Calculated properties

MnNaP (Pnma) by r2SCAN -> energy of formation -0.63 eV/atom
Bi2Fe4O9 (Pbam) by r²SCAN+U -> volume 13.7 Å³/atom; vs measured: volume = 13.43 Å³/atom (diffraction)